Simulation summary

evGW0@r2SCAN run on chalcopyrite lithium indium diselenide (I-42d) finished: computed band gap E_g = 3.13 eV [observed: LiInSe2 (Pna21): band gap 2.85 eV]
HISS+SOC run on Ba2CaAl (P4/mmm), keeping the Sr2CaAl lattice finished: DOS within ~0.2 eV of E_F = 0.621 states/eV per atom
DFT-PBEsol run on ZrAuGe2 (P4/nmm) finished: formation enthalpy = -0.51 eV/atom
MACE-MPA-0+D3(BJ) (machine-learned potential) run on TiNBr (R-3m) (remark: without LO-TO splitting) finished: highest Γ-point phonon frequency = 523 cm-1
HLE16 run on aluminum antimonide (P4_2/mnm) finished: computed minimum direct energy gap = 1.352 eV [observed: AlSb (zincblende, F-43m): smallest direct gap 2.3 eV (295 K, critical point E0, electroreflectance)]
B1WC run on LaGaSe2 (P2_1) finished: computed band gap E_g = 1.28 eV
PET-MAD-S 1.6 (machine-learned potential) run on baddeleyite-type titanium dioxide, -1.5% (001) biaxial strain finished: mean atomic volume = 9.6 Å^3/atom [observed: unstrained TiO2 (P21/c): volume 8.68 Å³/atom (diffraction)]
DFT (r2SCAN) run on HfAuCu4 (F-43m), -1% (001) biaxial strain (remark: without LO-TO splitting) finished: highest Γ-point phonon frequency = 347 cm-1
DFT (r2SCAN) run on CaZnIn (I4/mmm) finished: mass density = 4.886 g/cc, ⟨d_NN⟩ = 2.948 angstrom, a = 4.472 angstrom, unit-cell parameter c = 14.97 angstrom, avg. NN distance at the Zn site (8 neighbors) = 2.982 angstrom
DFT-PBEsol run on La2CuAu (R-3m), keeping the La2PtAu lattice finished: computed band gap E_g = 0.00 eV
hybrid DFT (HSE06) run on CdSb2 (Pna21) finished: mean atomic volume = 36.0 Å^3/atom
r2SCAN+SOC run on Rb2PdF5 (P4/mmm), +2.4% biaxial strain in the (100) plane finished: DOS within ~0.2 eV of E_F = 0.074 states/eV per atom, E_strained − E_unstrained = 5.451 meV per atom, avg. in-plane stress (+ = tension) = 1.780 GPa
HLE17 run on TaAu (Pmma) finished: DOS within ~0.2 eV of E_F = 0.746 states/eV per atom, mean magnitude of the group velocity on the Fermi surface = 4.624 10⁵ m/s
DFT (r2SCAN) run on NaScS2 (P-3m1) finished: average lattice thermal conductivity at room temperature = 6.810 W/m-K, phonon thermal conductivity κ_ph in the plane normal to c at room temperature = 8.697 W/m-K, c-axis κ_lat at room temperature = 3.035 W/m-K, mean κ_lat of the monoisotopic crystal at room temperature = 6.838 W/m-K
optB88-vdW run on LuScTe (P4/nmm) finished: DOS within ~0.2 eV of E_F = 0.900 states/eV per atom
optB86b-vdW run on BaPt2BAs (I4mm) finished: DOS within ~0.2 eV of E_F = 0.622 states/eV per atom
optB86b-vdW run on PtAl (P4/nmm) finished: ρ_0λ within the basal plane = 9.354 10⁻¹⁶ Ω m², out-of-plane (c-axis) ρλ product = 10.90 10⁻¹⁶ Ω m²
DFT-PBEsol run on InGa2P3 (Cmc2_1), +2.4% (100) biaxial strain (remark: doubtful) finished: static dielectric constant ε_0 = 13.6
MS-B86bl run on Sr5In (R32) (remark: doubtful: it includes the strain energy of another functional's geometry) finished: formation enthalpy = 0.00 eV/atom
r2SCAN+rVV10 run on TiCoSi (P-62m) (remark: doubtful: the average over energy may be far from the value at the Fermi level itself, and can even change the other way) finished: DOS within ~0.2 eV of E_F = 0.654 states/eV per atom
DFT (r2SCAN) run on TiV5 (P2/m) finished: computed band gap E_g = 0.00 eV
r2SCAN+SOC run on InAl2P2Bi (P3m1), keeping the InAl2P2Sb lattice finished: DOS within ~0.2 eV of E_F = 0.185 states/eV per atom
HISS run on ZrScAg2Ga2 (C2/m) finished: mean atomic volume = 18.5 Å^3/atom
DFT-PBEsol run on Ru4NiPd3P4 (P-43m) finished: transverse sound velocity v_t of the polycrystalline aggregate = 3.179 km/s, θ_D^el = 443.0 K
DFT (r2SCAN) run on GaAlO2 (R-3m), uniaxial strain ε = -2.4% along [1-100] finished: DOS within ~0.2 eV of E_F = 0.007 states/eV per atom, E_strained − E_unstrained = 6.485 meV per atom, applied uniaxial stress (σ > 0 for tension) = -8.515 GPa
hybrid DFT (HSE06) run on Mg3Te2S (Cc), +1.5% (001) biaxial strain finished: computed band gap E_g = 2.99 eV
DFT (r2SCAN) run on MgRuGe2O6 (C2/m) finished: wavenumber of the lowest-lying optical phonon at the Brillouin zone centre (negative if imaginary) = -157.4 cm-1
PET-MAD-S 1.6 (machine-learned potential) run on wurtsalt ZnZrN2, -1.5% (0001) biaxial strain finished: mean atomic volume = 12.0 Å^3/atom
MACE-MPA-0 (machine-learned potential) run on Ba2AuP (R-3m) finished: θ_D^el = 127.8 K
BLYP run on SrBiAsO6 (P312) finished: static dielectric constant ε_0 = 12.6
DFT-PBEsol run on Cu5In (P-62m) finished: wavenumber of the lowest-lying optical phonon at the Brillouin zone centre (negative if imaginary) = 105.6 cm-1
PET-OMat-S (machine-learned potential) run on K2MoOF5 (I4mm) finished: wavenumber of the lowest-lying optical phonon at the Brillouin zone centre (negative if imaginary) = -63.31 cm-1